First-principles data

When delafossite YCuO2 (R-3m) (-2% uniaxial strain along [11-20]) is calculated with r²SCAN (remark: without LO-TO splitting), the maximum zone-center phonon frequency (no LO-TO splitting) is 682 1/cm.
We ran SevenNet-l3i5 (machine-learned potential) on LuGeBi (Cmcm) and found that its bulk modulus B0 is 65 GPa.
When K₂RuO₂F (P3̄m1) is calculated with GGA-PBEsol (remark: without LO-TO splitting), the maximum zone-center phonon frequency (no LO-TO splitting) is 447 1/cm.
When NbW₄ (I4/m) is calculated with GGA-PBEsol, the wavenumber of the lowest-lying optical phonon at the Brillouin zone centre (negative if imaginary) is 144.4 1/cm.
When Li₂ZnSiSe₂S₂ (C2) is calculated with HSE, the ΔHf is -1.1 eV/atom.
We ran PBEsol+DMFT on Ti₂GaAl₃ (Cmmm) and found that its largest lasting magnetic moment of any d shell in the paramagnetic regime is 0.141 μ_B, its largest equal-time local magnetic moment of any d shell is 1.645 μ_B and its quasiparticle mass renormalisation is 1.155.
When CaSi2 (3-layer polytype, R-3m) is measured, the band gap is 0 eV (metallic, no gap). When calcium disilicide (CaSi₂) (P4₃32) is calculated with HSE, the calculated bandgap is 0.0 eV.
When Al4NP2As (Pmm2) (+0.5% uniaxial strain along [001]) is calculated with HLE17, the calculated bandgap is 1.4 eV.
We ran GGA-PBEsol on Ba₂PdH₄ (I4/mmm) (remark: doubtful) and found that its hole eff. mass (directional harmonic avg.) is 2.653 mₑ.
When CsRbPbBrI₃ (Imm2) is calculated with r²SCAN, the average electronic part of the relative permittivity is 3.732 and the n_avg (long-wavelength limit, mean over directions) is 1.932.
When TiCu₂Al₂ (I4/mmm) is calculated with LDA+SOC, the net magnetization is 0.0 Bohr magnetons per atom.
When LaPd₂ (Fd3̄m) is calculated with optPBE-vdW, the electronic density of states near the Fermi level (within about 0.2 eV) is 0.459 states/eV per atom.